DFT results

Measurements on BeO (P63mc) find a highest zone-centre phonon of 1097 cm⁻¹ (bromellite, Raman). When wurtzite BeO [P63mc] is calculated with r2SCAN meta-GGA (remark: without LO-TO splitting), the highest-frequency Γ mode without LO–TO splitting is 897 cm-1.

We ran r2SCAN meta-GGA on Ca10(AsO4)6Se [P-3] (remark: without LO-TO splitting) and found that its highest-frequency Γ mode without LO–TO splitting is 896 cm-1.

When Mn2P2S7 [C2] is calculated with r2SCAN meta-GGA (remark: without LO-TO splitting), the highest-frequency Γ mode without LO–TO splitting is 601 cm-1.

We ran r²SCAN+rVV10 on Y3AlSe6 [Cmc21] (remark: without LO-TO splitting) and found that its highest-frequency Γ mode without LO–TO splitting is 390 cm-1.

When AgCuF4 [P21/c] is calculated with r2SCAN meta-GGA (remark: without LO-TO splitting), the highest-frequency Γ mode without LO–TO splitting is 538 cm-1.

When Dy2O2(CN2) [P-3m1] is calculated with r2SCAN meta-GGA (remark: without LO-TO splitting), the highest-frequency Γ mode without LO–TO splitting is 2134 cm-1.

When Ca2TaN3 [Cmc21] is calculated with r2SCAN meta-GGA (remark: without LO-TO splitting), the highest-frequency Γ mode without LO–TO splitting is 854 cm-1.

We ran r²SCAN+U on CuNi2AsO6 [R3] (remark: without LO-TO splitting) and found that its highest-frequency Γ mode without LO–TO splitting is 671 cm-1.

When Nb3SBr7 [P3m1] is calculated with r²SCAN+rVV10 (remark: without LO-TO splitting), the highest-frequency Γ mode without LO–TO splitting is 437 cm-1.

When YScGe2O7 [C2] is calculated with r2SCAN meta-GGA (remark: without LO-TO splitting), the highest-frequency Γ mode without LO–TO splitting is 914 cm-1.

We ran r2SCAN meta-GGA on Li2PbO3 (lithium metaplumbate) [C2/c] (remark: without LO-TO splitting) and found that its highest-frequency Γ mode without LO–TO splitting is 629 cm-1.

When Sr2InRh3O8 [R3m] is calculated with r2SCAN meta-GGA (remark: without LO-TO splitting), the highest-frequency Γ mode without LO–TO splitting is 611 cm-1.

When Ba2CuUO6 [I4/m] is calculated with r2SCAN meta-GGA (remark: without LO-TO splitting), the highest-frequency Γ mode without LO–TO splitting is 729 cm-1.

When V4Fe2Si5 [Ibam] is calculated with r2SCAN meta-GGA (remark: without LO-TO splitting), the highest-frequency Γ mode without LO–TO splitting is 557 cm-1.

When LiTe0.5S1.5 (P21/c) is measured, the highest zone-centre phonon is 364 cm⁻¹ (powder, FT-Raman spectroscopy). When ordered LiTe0.5S1.5 [P21/c] is calculated with r2SCAN meta-GGA (remark: without LO-TO splitting), the highest-frequency Γ mode without LO–TO splitting is 383 cm-1.

When YSeF (yttrium fluoroselenide) [Cmcm] is calculated with r2SCAN meta-GGA (remark: without LO-TO splitting), the highest-frequency Γ mode without LO–TO splitting is 466 cm-1.